compound & symmetry & system & theory & remark & result & observed \\
\hline
Ni$_{3}$Si (trinickel silicide) & No. 221 & shear strain of +1.2% between the [110] and [001] directions & r2SCAN & - & average nearest-neighbour interatomic distance 2.439 angstrom; min. Si–1NN distance 2.439 angstrom; distance from Si to its farthest first-shell neighbor 2.460 angstrom & - \\
Li2Ta2Se3S & P3m1 & - & r2SCAN & - & Voigt–Reuss–Hill shear modulus 55.09 GPa; E$_{VRH}$ 134.2 GPa; stiffness matrix element C11 182.5 GPa; stiffness matrix element C12 46.10 GPa; stiffness matrix element C13 37.08 GPa & - \\
Fe$_{2}$Ga$_{2}$Se$_{5}$ & No. 164 & keeping the Fe$_{2}$Ga$_{2}$S$_{5}$ lattice & rVV10 & - & electronic density of states near the Fermi level (within about 0.2 eV) 0.848 states/eV per atom; near-E$_{F}$ spin polarization -59.92 %; stiffness matrix element C11 87.25 GPa; stiffness matrix element C12 92.18 GPa; stiffness matrix element C13 60.05 GPa; stiffness matrix element C33 127.3 GPa & - \\
In$_{4}$SnC$_{2}$Te & No. 187 & - & TM & - & electronic density of states near the Fermi level (within about 0.2 eV) 0.312 states/eV per atom & - \\
C$_{3}$HClO$_{3}$ & No. 14 & - & rVV10 & without LO-TO splitting & highest Γ-point phonon frequency 3192 1/cm & - \\
ordered Mg$_{0.2}$Hg$_{0.2}$Zn$_{0.6}$S & No. 44 & keeping the MgHgZn$_{3}$Se$_{5}$ lattice & PBEsol & - & average electron effective mass 0.13 m_e & - \\
Nb$_{4}$AgAlC$_{2}$ & No. 187 & - & PBEsol & - & electronic density of states near the Fermi level (within about 0.2 eV) 0.454 states/eV per atom & - \\
TaRh & No. 11 & - & PBEsol & - & formation energy from the elements -0.5 eV/atom & - \\
AgTe$_{2}$O$_{5}$ & No. 15 & - & r2SCAN+D3(BJ) & - & calculated VBM–CBM gap 0.0 eV & - \\
V$_{2}$MoO$_{6}$ & No. 162 & - & HSE06 & - & formation energy from the elements -2.3 eV/atom & - \\
D022 niobium trialuminide & - & - & LDA (VWN) & - & electronic density of states near the Fermi level (within about 0.2 eV) 0.165 states/eV per atom; mean Fermi velocity ⟨v$_{F}$⟩ 2.887 10⁵ m/s & - \\
LaRuAl & No. 12 & - & r2SCAN & - & Debye temperature from elastic constants 263.9 K & - \\
C$_{2}$H$_{12}$N$_{12}$O$_{4}$ & No. 15 & - & HSE06+D3 & - & calculated VBM–CBM gap 3.5 eV & - \\
Sc$_{5}$BiTe$_{4}$ & No. 71 & - & PBEsol & without LO-TO splitting & highest Γ-point phonon frequency 219 1/cm & - \\
W2GaC & R-3m & - & HSE12s & - & calculated VBM–CBM gap 0.0 eV & - \\
KRuO$_{3}$ & No. 221 & - & PBEsol+DMFT & - & largest long-lived d-shell local moment in the paramagnetic state 0.688 μ_B; highest instantaneous on-site magnetic moment of the d electrons 1.785 μ_B; quasiparticle mass enhancement factor m*/m$_{b}$ 1.553 & - \\
alpha-PbO2-type germanium dioxide & No. 60 & - & vdW-DF-cx & doubtful & m$_{h}$* (harmonic average over directions) 0.809 m_e & - \\
ZnCd5S2Te4 & P3m1 & - & PBEsol & - & mean atomic volume 30 A^3/atom & - \\
BaZrGeO$_{5}$ & No. 15 & - & PBEsol & - & average electron effective mass 0.53 m_e & - \\
SrSnO$_{3}$ (strontium stannate) & No. 74 & uniaxial strain ε = +3.6% along [010] & GW (G0W0@PBEsol) & - & calculated VBM–CBM gap 3.2 eV & unstrained SrSnO3 (orthorhombic, Pnma): optical gap 3.88 eV (powder, UV-Vis reflectance) \\
Mg$_{3}$VO$_{4}$ & No. 65 & - & PBEsol+DMFT & - & largest long-lived d-shell local moment in the paramagnetic state 2.908 μ_B; highest instantaneous on-site magnetic moment of the d electrons 2.984 μ_B & - \\
Hf$_{3}$Mo$_{2}$C$_{2}$N$_{3}$ & No. 160 & under 2.5 GPa pressure & LDA & - & electronic density of states near the Fermi level (within about 0.2 eV) 0.381 states/eV per atom & - \\
PtAs2O2 & R-3m & - & HSE12 & - & calculated VBM–CBM gap 0.0 eV & - \\
chalcopyrite silver gallium sulfide & - & - & HSE06 & - & threshold energy for strong absorption (10 per micrometer) 3.579 eV; spectral reflectance at 589 nm 19.48 %; refractive index at 589 nm 2.580; imaginary refractive index (589 nm) 0.001; refractive index at 193 nm 2.459; imaginary refractive index (193 nm) 1.461 & refractive index 2.4 (chalcopyrite, mid-infrared) \\
SiCl4 & I-43m & at 0.5 GPa & MN15-L & - & average electron effective mass 0.58 m_e & - \\
Pd3S & Cmcm & - & r2SCAN+D3(BJ) & - & mean atomic volume 15 A^3/atom & - \\
In2Ga2BAs5 & Imm2 & Imm2 order with 20% unlike pairs & PET-OMAD-S+D3(BJ) (machine-learned potential) & - & ΔE relative to the I$\bar{4}$m2 configuration -2.347 meV per atom & - \\
Sr3MoO6 & C2/m & at 20 GPa & evGW@r2SCAN & - & threshold energy for strong absorption (10 per micrometer) 5.193 eV; spectral reflectance at 589 nm 12.28 %; refractive index at 589 nm 2.079; imaginary refractive index (589 nm) 0.000; refractive index at 193 nm 2.405; imaginary refractive index (193 nm) 1.270 & - \\
Na$_{2}$BaMnP$_{2}$O$_{8}$ & No. 164 & - & HLE16 & - & magnetic moment per atom 0.4 μ_B/atom & - \\
LuVPO & No. 51 & - & PBEsol & - & formation energy from the elements -1.6 eV/atom & - \\
magnesiochromite (magnesium chromite) & - & - & HSE06 & not the ground state & maximum atom-resolved spin moment 2.893 μ_B & ordered moment 2.2 μB (spinel, for Cr) \\
Pt$_{4}$CoCu$_{5}$ & No. 12 & - & EAM (force field) & - & min. optical phonon freq. at Γ (imag. as negative) 55.36 1/cm & - \\